FeCo [Pm-3m], on the lattice of TiCo by DFT-PBE => magnetic moment 2.35 μB per atom; vs expt.: unstrained FeCo (ordered CsCl type, Pm-3m): saturation moment per atom 2.5 μB (298 K, atomically ordered, approximate value)
CuO [P42/mmc], at 8 GPa by DFT-PBE => V/N 10.8 A^3/atom; vs expt.: CuO (C2/c) at ambient pressure: volume 10.13 Å³/atom (diffraction)